r2SCAN+rVV10 gives Ni4Pt5 (C2/m) a volume of 13.3 Å^3/atom.
r2SCAN+U predicts that Bi3W2SbO12 (P1) has a volume of 13.9 Å^3/atom.
Experimentally, CaPtIn (Pnma) has a volume of 22.16 Å³/atom (diffraction). r2SCAN+rVV10 gives CaPtIn (Pnma) a volume of 22.1 Å^3/atom.
r2SCAN gives LiAu3Ga (P213) a volume of 16.6 Å^3/atom.
r2SCAN predicts that Zr3Ta2C5 (R-3m) has a volume of 12.2 Å^3/atom.
r2SCANh predicts that Hg2ZnTe3 (Cc) has a volume of 32.7 Å^3/atom.
r2SCAN+rVV10 predicts that Ge2Sb2S5 (P-3m1) has a volume of 22.2 Å^3/atom.
r2SCAN+rVV10 gives NbSeS (R3m) a volume of 21.1 Å^3/atom.
In experiments on Sr2Pt2In (C2/c), the volume is 24.86 Å³/atom (diffraction). r2SCAN+rVV10 gives Sr2Pt2In (C2/c) a volume of 24.8 Å^3/atom.
r2SCAN gives AgHf4N3 (R-3m) a volume of 13.8 Å^3/atom.
r2SCAN gives tetragonal dibarium magnesium disilicate a volume of 15.2 Å^3/atom.
Measurements on Al (Fm-3m) find a volume of 16.60 Å³/atom (diffraction). r2SCAN predicts that Al (Fm-3m) (no spin) has a volume of 15.9 Å^3/atom.
r2SCAN gives HfPd12Pb3 (P4/mmm) a volume of 16.6 Å^3/atom.
r2SCAN gives UAlGe2 (P4/mmm) a volume of 19.0 Å^3/atom.
r2SCANh predicts that Sn16O31S (Fmm2) has a volume of 12.2 Å^3/atom.
r2SCAN+rVV10 gives Y6Cu2Ag (Immm) a volume of 25.5 Å^3/atom.
r2SCAN predicts that CsPt (P6_3/mmc) has a volume of 36.8 Å^3/atom.
Experimentally, Cu2Mn3O8 (C2/m) has a volume of 10.04 Å³/atom (diffraction). r2SCAN+U predicts that Cu2Mn3O8 (C2/m) has a volume of 10.1 Å^3/atom.
r2SCAN+rVV10 gives KNa2Au3Bi2 (R-3m) (ISPIN = 1) a volume of 26.4 Å^3/atom.
r2SCAN+rVV10 gives TmBiTe3 (R3m) a volume of 33.9 Å^3/atom.
r2SCAN predicts that Sc2VC2 (C2/c) has a volume of 13.6 Å^3/atom.
In the lab, TlBiS2 (R-3m) shows a volume of 26.59 Å³/atom (295 K, diffraction). HSE06 gives TlBiS2 (thallium bismuth disulfide) (R-3m) a volume of 27.3 Å^3/atom.
r2SCAN predicts that Nb2VC2 (R-3m) has a volume of 12.0 Å^3/atom.
r2SCAN+U gives Lu24Cu23TiO72 (P-1) a volume of 10.9 Å^3/atom.
r2SCAN gives RbBiO3 (R-3) a volume of 18.4 Å^3/atom.
r2SCAN+rVV10 predicts that SrAl2Sb2O7 (R32) has a volume of 15.9 Å^3/atom.
r2SCAN predicts that Th3Cu4P4O2 (I4/mmm) has a volume of 16.1 Å^3/atom.
Measurements on BaAg2GeS4 (I-42m) find a volume of 23.36 Å³/atom (diffraction). r2SCAN+rVV10 predicts that BaAg2GeS4 (I-42m) has a volume of 23.2 Å^3/atom.
r2SCAN+rVV10 predicts that CaYRh2 (P4/mmm) has a volume of 19.6 Å^3/atom.
r2SCAN predicts that Ba3La2O6 (P-3m1) has a volume of 19.4 Å^3/atom.
r2SCAN predicts that FeSi23O48 (C2) has a volume of 12.7 Å^3/atom.
PBEsol predicts that HfTaN (P4/nmm) has a volume of 13.8 Å^3/atom.